Calculated properties

Crystal & Symmetry & System & Method & Remark & Result & observed \\
\hline
monazite-type ThSiO4 & - & - & r2SCAN+rVV10 & - & density 7.28 g/cm³; energy above competing phases -16 meV/atom; cohesive energy 7.43 eV/atom & density 7.1 g/cm³ (huttonite (monazite type), single crystal, natural mineral, specific gravity) \\
Cu8Ga7SbO16 & C2/m & - & DD-r2SCANH with spin-orbit coupling & - & calculated band gap 2.69 eV & - \\
InCdAgS3 & I-42d & - & derived from a search for surface states (r2SCAN+rVV10) & may differ on a face or cut of like energy & share of the crystal's semilocal gap that the face keeps 100 % & - \\
CsCl-type RuHf & - & - & r2SCAN+rVV10 & - & volume 16.7 Å³/atom & volume 16.90 Å³/atom (diffraction) \\
V6SiSb(2 0 1) surface & Pm-3 & - & r²SCAN & - & surface energy 2.30 J/m2 & - \\
spinel Fe2ZnO4 & Fd-3m & - & HSE & - & magnetic moment 1.43 μB/atom & - \\
Sn4Rb3(3 2 1) surface & I-43m & - & r²SCAN & perhaps lowered by a distortion & surface energy 0.01 J/m2 & - \\
InRu5Hf4(11-20) surface & R-3m & - & r²SCAN & - & work function 4.40 eV & - \\
Ga2CaS4 & Cccm & - & r2SCAN+rVV10 & - & volume 21.7 Å³/atom & Ga2CaS4 (P21/c): volume 22.55 Å³/atom (270 K, diffraction) \\
Ti3Hf2Si4 & P2_1/c & O_i & r²SCAN & - & binding energy of one added O atom 2.71 eV; volume that one added O atom takes up 8.8 Å³; change of the cell's net moment with one O atom added 0.00 μB & - \\
SnLa2O & I-42d & - & r2SCAN+rVV10 & - & formation energy -1.92 eV/atom & - \\
P4Se4 & P2_1/c & - & r2SCAN+rVV10 & - & shear modulus 9 GPa; Young's modulus 22 GPa & - \\